Simulation summary

orthorhombic SnCaO3, niobium substitutional on tin, site fraction 1/8
functional: r2SCAN meta-GGA
lattice constant a: 5.712 Å
cell length b: 7.921 Å
lattice constant c: 5.526 Å
mean dopant-site bond length (CN = 6): 2.004 Å
volumetric strain based on volume per atom: 1.073 %

orthorhombic AlKRbF5 [Pmmm, No. 47], oxygen substitutional on fluorine (2-fold site), site fraction 1/20
functional: HSE06 hybrid DFT
lattice constant a: 3.755 Å
cell length b: 5.960 Å
lattice constant c: 6.314 Å
mean dopant-site bond length (CN = 2): 1.906 Å
volumetric strain based on volume per atom: 0.646 %

cubic Co6BSn2 [Fm-3m, No. 225]
functional: r2SCAN meta-GGA
lattice constant a: 7.497 Å
ρ: 9.486 g cm⁻³
nearest-neighbor distance averaged over all atoms: 2.106 Å
mean interatomic distance between tin and its 12 nearest neighbouring atoms: 2.652 Å

BaTe [Pm-3m]
functional: HSE06 hybrid DFT
lattice constant a: 4.224 Å
ρ: 5.839 g cm⁻³
nearest-neighbor distance averaged over all atoms: 3.658 Å
mean interatomic distance between tellurium and its 8 nearest neighbouring atoms: 3.658 Å
experimental value: BaTe (Fm-3m): density 5.13 g/cm³ (298 K)

hexagonal Al3Pd2RhHf3 [P-62m, No. 189]
functional: r2SCAN meta-GGA
lattice constant a: 7.076 Å
lattice constant c: 3.567 Å
ρ: 10.01 g cm⁻³
nearest-neighbor distance averaged over all atoms: 2.654 Å
shortest interatomic distance: 2.530 Å

orthorhombic Ga2Ca2O5 [Ima2, No. 46], antimony substitutional on calcium, site fraction 1/8
functional: r2SCAN meta-GGA
lattice constant a: 14.95 Å
cell length b: 5.579 Å
lattice constant c: 5.392 Å
mean dopant-site bond length (CN = 7): 2.472 Å
volumetric strain based on volume per atom: 3.422 %

HfNi2Si2 [I4/mmm]
functional: r2SCAN meta-GGA
lattice constant a: 3.724 Å
lattice constant c: 9.623 Å

tetragonal AlZnSc2 [P4/mmm, No. 123]
functional: r2SCAN meta-GGA
lattice constant a: 3.336 Å
lattice constant c: 6.794 Å
ρ: 4.002 g cm⁻³
nearest-neighbor distance averaged over all atoms: 2.891 Å
shortest interatomic distance: 2.875 Å

orthorhombic VAgRb2Se4 [Fddd, No. 70]
functional: r2SCAN meta-GGA
lattice constant a: 6.010 Å
cell length b: 13.90 Å
lattice constant c: 24.11 Å
experimental value: a = 5.995, b = 13.7, c = 23.927 Å (on the paper's own axes)

triclinic In3N2P [P1, No. 1], oxygen substitutional on nitrogen (site 3 of 4), site fraction 1/8
functional: r2SCAN meta-GGA
lattice constant a: 3.758 Å
cell length b: 6.136 Å
lattice constant c: 9.973 Å
mean dopant-site bond length (CN = 4): 2.335 Å
volumetric strain based on volume per atom: 1.073 %

monoclinic PbLi2GeS3Se [Cm, No. 8]
functional: r2SCAN meta-GGA
lattice constant a: 8.000 Å
cell length b: 9.237 Å
lattice constant c: 6.128 Å

orthorhombic InB4P5 [Imm2, No. 44], aluminum substitutional on indium, site fraction 1/5
functional: r2SCAN meta-GGA
lattice constant a: 3.337 Å
cell length b: 17.09 Å
lattice constant c: 4.817 Å
mean dopant-site bond length (CN = 4): 2.304 Å
volumetric strain based on volume per atom: -0.903 %